Simulation summary

L12 AuCu3 (space group Pm-3m) by PET-MAD-S 1.6 (machine-learned potential) => atomic volume 13.1 Å³/atom [measured: volume = 13.08 Å³/atom (diffraction)]
SnSi3 (space group P-4m2), (001) in-plane biaxial strain of +3% by GFN1-xTB (tight binding) => strain energy Es 12.22 meV per atom, direction-averaged in-plane stress σip (positive for tension) 2.678 GPa
Mo2SSe3 (space group P-3m1), P-3m1 order with 5% unlike pairs by PBE+D3(BJ) => atomic volume 19.1 Å³/atom
FeNiB2 (space group I-4m2) by DFT-PBEsol => atomic volume 7.8 Å³/atom
Hg3Zn3SeTe5 (space group P3m1) by DFT-PBEsol => atomic volume 30.3 Å³/atom
NaCsSe (space group P4/nmm) by DFT-PBE => E_f -0.79 eV/atom
Sc4In3N7 (space group R-3m), R-3m configuration, 29% heteroatomic pairs by PET-MAD-S 1.6 (machine-learned potential) => E_f -1.24 eV/atom
L12 CuPt3 (space group Pm-3m) by DFT (LDA) (remark: doubtful) => avg. Fermi velocity vF 4.163 10⁵ m/s
NaMnAs (space group P4/nmm), (110) in-plane biaxial strain of +2.4% by DFT-HSE06 => net magnetization 0.00 μ_B/atom
EuAu4Sn2 (space group I4/mcm) by PBE+U => maximum atom-resolved spin moment 6.750 Bohr magnetons
HfGeO4 (space group Cmmm), (001) in-plane biaxial strain of +2% by LAK => average electron effective mass 0.37 m₀
Zr3Sn3N8 (space group P-6) by DFT-PBE => E_f -0.51 eV/atom
TaWMo (space group Fmm2), +1.6% biaxial strain in the (001) plane, other dimensions held by PET-OMat-S (machine-learned potential) => strain energy Es 13.68 meV per atom, direction-averaged in-plane stress σip (positive for tension) 7.926 GPa
PbZnO2 (space group P4/nmm), +2% biaxial strain in the (001) plane by DFT (LDA) => mh* (harmonic average over directions) 0.796 m₀
In2TeS (space group P21/m) by DFT-PBEsol => mass density 5.843 g/cm³, mean nearest-neighbour distance 2.750 angstrom, unit cell dimension a 8.011 angstrom, unit-cell edge length b 6.816 angstrom, lattice parameter c 8.105 angstrom, conventional unit-cell parameter β 90.72 deg
HfWSiGe (space group Pmmm) by DFT-PBE => unit cell dimension a 3.432 angstrom, unit-cell edge length b 4.063 angstrom, lattice parameter c 4.759 angstrom, mass density 11.59 g/cm³, mean nearest-neighbour distance 2.659 angstrom
VTaO4 (space group I-4m2), -3% biaxial strain in the (110) plane, other dimensions held by DFT-PBEsol => mean nearest-neighbour distance 1.937 angstrom, smallest first-neighbour distance of vanadium 1.938 angstrom, longest V bond length in the first coordination shell 2.015 angstrom
Ge2C (space group P-3m1) by GFN1-xTB (tight binding) => lowest optical phonon frequency at Γ (imaginary shown as negative) 38.74 cm^-1
RuCuAl4 (space group P21/m), -1.5% uniaxial strain along [001] by DFT-PBEsol (remark: doubtful) => uniaxial normal stress (compression negative) -1.842 GPa
TaCu (space group P-6m2) by DFT-PBEsol => E_f 0.26 eV/atom
Li2AgTaO4 (space group P-6m2) by DFT-PBEsol => E_f -1.66 eV/atom
HfGeSi2O8 (space group I-4m2), (110) biaxial strain, ε∥ = +2%, ε⊥ = 0 by DFT-PBE => calculated direct gap Eg,dir 1.022 eV
ZnIn2Se4 (space group I-4), (001) in-plane biaxial strain of +2% by PET-OMAD-S (machine-learned potential) => strain energy Es 2.929 meV per atom, direction-averaged in-plane stress σip (positive for tension) 0.867 GPa
Pd2AgCu (space group Fm-3m) by DFT-PBEsol (remark: doubtful) => density of states N(E) averaged over approximately EF ± 0.2 eV 0.546 states/eV per atom
Ga2AlP2As (space group P3m1), -2% uniaxial strain along [1-100] by MACE-MPA-0 (machine-learned potential) => strain energy Es 2.910 meV per atom, uniaxial normal stress (compression negative) -2.111 GPa
CdSn2ZnO4 (space group Imm2) by DFT (LDA) (remark: doubtful: it includes the strain energy of another functional's geometry) => E_f -1.28 eV/atom
La2ScRuO6 (space group Fm-3m) by MACE-MPA-0 (machine-learned potential) (remark: without LO-TO splitting) => top zone-centre optical mode 768 cm^-1
TiCu (space group P4/nmm), (001) in-plane biaxial strain of -3% by DFT (LDA) => atomic volume 13.1 Å³/atom [measured: unstrained TiCu (P4/nmm): volume = 14.22 Å³/atom (diffraction)]
Mn2Cu3Ni3 (space group P4mm), fixed Mn2Pt3Ni3 cell by DFT (LDA) => net magnetization 1.14 μ_B/atom
ScVTe10, sheet, -0.8% biaxial strain in its plane by DFT-PBE (remark: doubtful) => work function Φ 4.73 eV
YScSi2O7 (space group C2), (001) in-plane biaxial strain of +2.4% by DFT-PBEsol => lowest optical phonon frequency at Γ (imaginary shown as negative) 116.3 cm^-1, one-third of the trace of the high-frequency dielectric tensor 3.474, n_avg (long-wavelength limit, mean over directions) 1.864
defect chalcopyrite ZnGa2Se4 by DFT-PBEsol => lowest optical phonon frequency at Γ (imaginary shown as negative) 77.34 cm^-1